Task: estimate the HSEsol result for Al5Si18C20PN4 (space group No. 6).
Answer: cell volume per atom 10.2 Å^3/atom

Task: estimate the r2SCAN+rVV10 result for the (001) surface of K2Ba3Hf2O5ClF5 (space group P4/nmm) (against: CdTe).
Answer: depth of the valence band maximum below the vacuum level in semilocal DFT 5.18 eV and χ (semilocal DFT) 1.08 eV

Q: What does r2SCAN+U+rVV10 give for Ca2Mo3O8 (space group No. 2)?
A: The G is 48 GPa and the Young's modulus E is 129 GPa.

Task: estimate the r2SCAN+U result for La2CoGaO6 (space group No. 148).
Answer: K0 195 GPa

Task: estimate the HSE result for Na4Rh2As4F (space group No. 128).
Answer: computed bandgap energy 0.00 eV

Task: estimate the r²SCAN result for a neutral O-site vacancy in AuVO4 (space group No. 15) (O-rich chemical potentials).
Answer: defect formation enthalpy ΔHf 2.52 eV

Q: What does r²SCAN give for a (100)-oriented Ba2IrPtSi2 surface (space group No. 36)?
A: The workfunction is 1.11 eV.

Q: What does G0W0 with the Bethe-Salpeter equation (from r2SCAN) give for CrC16S7F48 (space group P1)?
A: The computed G0W0+BSE optical gap is 1.95 eV, the lowest G₀W₀-BSE excitation energy at Q = 0 is 1.95 eV and the computed exciton binding energy included in the optical gap is 4.30 eV.

Task: estimate the r²SCAN result for nickel monosilicide (space group No. 191).
Answer: E_form -0.41 eV/atom
Experimentally, NiSi (Pnma) has a formation enthalpy of -89.6 kJ/mol (298 K).

Task: estimate the derived from HSE06, and from the study of a defect (r2SCAN+rVV10, against HSE06's band edges, with one trapped carrier's self-interaction removed) result for a Mg dopant on a Sc site in ScI2Cl (space group No. 12).
Answer: impurity acceptor level depth, measured from the closest band edge 0.74 eV

Q: What does B3LYP give for Cu12SnSi5O18 (space group No. 1)?
A: The crystallographic density Dx is 4.35 g cm⁻³ and the E_hull (compound itself excluded from the hull) is 144 meV atom⁻¹.

Task: estimate the HSE result for strontium tungstate (space group No. 14).
Answer: computed bandgap energy 6.33 eV

Task: estimate the HSE result for ReTeSe (space group No. 216).
Answer: computed smallest valence-to-conduction band separation at the same k-point 1.12 eV

Task: estimate the r²SCAN result for SrPbAl4O2(BO3)4 (space group No. 2).
Answer: E_form -2.84 eV/atom

Q: What does the study of doping limits (r2SCAN+rVV10, against HSE06's band edges) give for InGaTe2 (space group No. 160)?
A: The EF − EV at the p-type doping limit is -0.92 eV and the E_CBM − E_pin for n-type doping is -0.21 eV.

Task: estimate the r2SCAN+rVV10 result for AcTe2 (space group No. 14).
Answer: E_form -1.69 eV/atom

Task: estimate the r²SCAN result for NbMoO4 (space group No. 109).
Answer: crystallographic density Dx 6.13 g cm⁻³, E_hull (compound itself excluded from the hull) 48 meV atom⁻¹, cohesive energy of the solid 6.33 eV/atom and DOS(EF) 0.18 per eV per atom

Task: estimate the GGA-PBEsol result for LiTa2N3 (space group No. 151).
Answer: E_form -1.28 eV/atom

Task: estimate the r²SCAN result for the (0001) surface of SrNi7Al8 (space group R-3m) (no spin).
Answer: workfunction 2.25 eV

Q: What does r²SCAN give for LiBe2BO4 (space group No. 82)?
A: The K0 is 209 GPa.

Task: estimate the r2SCAN+rVV10 result for a (110)-oriented chalcopyrite silver aluminum sulfide surface.
Answer: surface formation energy 0.70 J/m²

Task: estimate the an estimate of Ce³⁺'s light (PBEsol ΔSCF and a learned potential's force constants) result for CaGe4O9 (space group No. 5).
Answer: estimated Stokes shift of the Ce³⁺ emission 0.31 eV and estimated PL linewidth of each Ce(III) doublet component at room temperature 236 meV

Task: estimate the band alignment in G0W0 (on r2SCAN's bands) result for the (110) surface of PtBr2F2 (space group Cmmm).
Answer: IP (G0W0) 8.12 eV and E_vac − E_CBM (G0W0, most stable face) 6.19 eV

Q: What does HSE06 with spin-orbit coupling give for BeSi2C2 (space group P3m1)?
A: The minimum direct gap minus fundamental gap from HSE06 with spin-orbit coupling is 2.23 eV and the HSE06 band gap reduction due to spin-orbit coupling is 0.00 eV.

Q: What does r²SCAN give for Hf2Sb (space group No. 12)?
A: The K0 is 113 GPa.

Task: estimate the RPBE result for Tb2FeSi2 (space group C2/m) (compare: elements) (remark: 4f moments left out).
Answer: maximum atomic moment m_max at the RPBE level 1.61 Bohr magnetons

Task: estimate the r2SCAN+rVV10 result for GdCd7Zn8AsTe7Se8 (space group No. 160).
Answer: G 17 GPa and Young's modulus E 46 GPa

Task: estimate the RPBE result for a (100)-oriented Nd6ThSe8 surface (space group No. 225) (slab: large).
Answer: energy of hydrogen adsorption with the revised Perdew–Burke–Ernzerhof (RPBE) functional -0.14 eV

Task: estimate the r2SCAN+rVV10 result for K2Cd3Te4 (space group P-3m1).
Answer: magnetization M 0.00 μ_B/atom

Q: What does r²SCAN give for Sc7SiS5 (space group No. 63)?
A: The G is 56 GPa and the Young's modulus E is 141 GPa.

Task: estimate the r²SCAN result for Rb6Cu3Mn2TaSe4S8 (space group No. 70).
Answer: cell volume per atom 28.2 Å^3/atom

Q: What does r²SCAN give for Zr5In4 (space group No. 139)?
A: The computed bandgap energy is 0.00 eV.